Simulation summary

Crystal	Symmetry	Case	Functional	Remark	Result	experiment
Fe13Ga3	Amm2	-	phonons alone in PBEsol, with the spins held in order, at 300 K	-	phonon-limited electron mean free path at 300 K 8.3 nm; electron-phonon resistivity ρe-ph at T = 300 K 27.46 μΩ cm	-
Ru2Sc3Li	P4/mmm, No. 123	(001) face	DFT-r2SCAN	-	surface energy γ 0.56 J m-2	-
Y2Ge3	Immm, No. 71	(121) face	DFT-r2SCAN	-	WF 3.63 eV	-
SnCu2Tl2S4	Ibam, No. 72	-	DFT-HSE06	-	theoretical energy band gap 0.99 eV	band gap 1.4 eV (powder)
TiMgN2	R-3m, No. 166	(10-14) face	DFT-r2SCAN	-	surface energy γ 1.21 J m-2	-
Ca3Nb4O12F2	R-3m	-	DFT-HSE06	-	heat of formation -3.09 eV/atom	-
Zr8C4O3	R-3m	-	phonons alone in r²SCAN, at 300 K	-	electronic mean free path ℓ at T = 300 K calculated with r²SCAN 5.6 nm	-
Ag2SiS3	P21/c	-	DFT-HSE06	-	cell volume per atom 22.1 Å³ per atom	-
MgCu2GeSe4	I-42m, No. 121	-	DD-RSH-CAM with spin-orbit coupling	-	theoretical bandgap difference (lowest direct − fundamental, DD-RSH-CAM) 0.00 eV	-
Al2Mg2Se4S	P3m1, No. 156	-	rev-vdW-DF2	-	magnetic moment per atom 0.00 μB/atom	-
Cu3Pt4La2	Cmce, No. 64	-	DFT-r2SCAN	-	density ρ 12.81 g/cm^3; formation energy ΔEcp relative to the most competing phases 74 meV atom⁻¹; E_coh per atom 5.43 eV/atom; DOS at EF 0.36 per eV per atom	-
Sn4AgSe8	R-3m, No. 166	-	r²SCAN+rVV10	-	B0 40 GPa	-
tetragonal barium tungstate	-	-	r²SCAN0	-	theoretical smallest direct band-gap energy Eg,dir 7.63 eV; density ρ 6.40 g/cm^3; formation energy ΔEcp relative to the most competing phases -92 meV atom⁻¹	density 6.4 g/cm³ (tetragonal)
VAl2O5	Pnnm, No. 58	-	DFT-HSE06	-	theoretical smallest direct band-gap energy Eg,dir 2.82 eV	-
ordered Mg0.5Cd0.5Po	R3m, No. 160	-	r²SCAN+rVV10	-	heat of formation -0.51 eV/atom	-
Mg2Ge3O8	P4332, No. 212	-	MPB, on r²SCAN with the gap of HSE06	-	minimum waveguide pitch (two guides, λ = 532 nm) 1406 nm	-
InHf3C2 MAX phase	-	(10-10) face	DFT-r2SCAN	-	surface energy γ 2.04 J m-2	-
Sn3Te4	R-3m	(0001) surface	r²SCAN+rVV10	-	WF 4.98 eV	-
AlPdCaSi2	I-4m2, No. 119	-	r²SCAN, quasi-harmonic to first order	-	average linear CTE at 300 K (r2SCAN) 14.1 ×10⁻⁶ K⁻¹; mean αL (r²SCAN, 300–1000 K) 15.14 ×10⁻⁶ K⁻¹; mode-averaged Grüneisen parameter at 300 K calculated with the r²SCAN functional 1.97; r2SCAN thermal pressure coefficient at 300 K 4.15 MPa/K	-
strontium azide (Sr(N3)2)	Fddd, No. 70	-	Boltzmann equation in r²SCAN	-	coherence fraction κC/(κP + κC) at 300 K from r2SCAN BTE calculations 25.10 %; ratio of maximum to minimum directional lattice thermal conductivity at 300 K from the Boltzmann transport equation with the r2SCAN functional 1.51; r2SCAN BTE phonon thermal conductivity κph in the direction of poorest heat conduction at 300 K 1.24 W m⁻¹ K⁻¹; average phonon linewidth-to-frequency ratio at 300 K from the Boltzmann transport equation with r2SCAN 7.72 %; directionally averaged lattice contribution to the thermal conductivity at 300 K (DFT, r2SCAN) 1.57 W m⁻¹ K⁻¹	-
V4C3	Cmmm	-	DFT-r2SCAN	-	width of the spectral range with hyperbolic behavior 0.00 eV; chroma C* 6; lightness L* 79; a* value -1; b* value 5.9; lowest of the three principal plasma energies 3.07 eV	-
Sr2Bi2Te5	P-3m1	-	AMSET without the carriers' screening of phonons (r²SCAN's bands fitted to HSE06's, with spin-orbit coupling)	-	electron mobility at 600 K (AMSET) 70 cm²/Vs; n-type PF_max at 600 K calculated with AMSET 1.9 μW/(cm K²); Seebeck coefficient calculated with AMSET at 600 K and an electron concentration of 10¹⁹ cm⁻³ -143 μV K⁻¹; maximum figure of merit zT under electron doping at 600 K using an assumed lattice thermal conductivity 0.10; second-best-axis μn at 600 K computed with AMSET 102 cm²/Vs; polar optical phonon scattering rate of electrons in the pure crystal at 600 K 125.7 per ps	-
cobalt antimonate (CoSb2O6)	P-31m, No. 162	-	Boltzmann equation in r²SCAN+U	without scattering by spins	κ_lat anisotropy ratio (max/min) at 300 K from BTE calculations using r2SCAN with a Hubbard U correction 1.46; lowest directional κL at 300 K (r2SCAN+U, phonon BTE) 9.30 W m⁻¹ K⁻¹; average κ_lat (r2SCAN+U, 300 K) 12.1 W m⁻¹ K⁻¹	-
CuHf2Si4	Cmcm, No. 63	-	r²SCAN+rVV10	-	heat of formation -0.55 eV/atom	-
Li2Mn2Si2O7	Ama2	(100) surface	r²SCAN+U+rVV10	-	VBM depth below vacuum 5.32 eV	-
CuYTe2	P2/m, No. 10	-	DFT-HSE06	-	theoretical energy band gap 0.78 eV	CuYTe2 (low-temperature trigonal, P-3m1): band gap 0.6 eV (ceramic)
double perovskite SnMgLa2O6	-	-	DFT-r2SCAN	-	density ρ 6.61 g/cm^3; formation energy ΔEcp relative to the most competing phases -13 meV atom⁻¹; E_coh per atom 6.06 eV/atom	-
α-cristobalite germanium dioxide	P41212, No. 92	-	DFT-r2SCAN	-	density ρ 3.94 g/cm^3; formation energy ΔEcp relative to the most competing phases 72 meV atom⁻¹; E_coh per atom 4.93 eV/atom	GeO2 (rutile, P42/mnm): cohesive energy 340.9 kcal/mol; GeO2 (tetragonal, P42/mnm): density 6.28 g/cm³ (single crystal)
lead nickel vanadate (PbNi2V2O8)	I41cd, No. 110	-	DFT-r2SCAN	-	lowest zone-center optical phonon frequency 56 cm^-1	-
Tm2CdPb3	Cmmm	(131) surface	DFT-r2SCAN	-	surface energy γ 0.66 J m-2	-
SnPd5Te2	I4/mmm, No. 139	-	DFT-r2SCAN	-	density ρ 9.20 g/cm^3; formation energy ΔEcp relative to the most competing phases -1 meV atom⁻¹; E_coh per atom 3.99 eV/atom; DOS at EF 0.38 per eV per atom	-
Ca3Mg2In	P-3m1	-	DFT-r2SCAN	-	cell volume per atom 29.7 Å³ per atom	-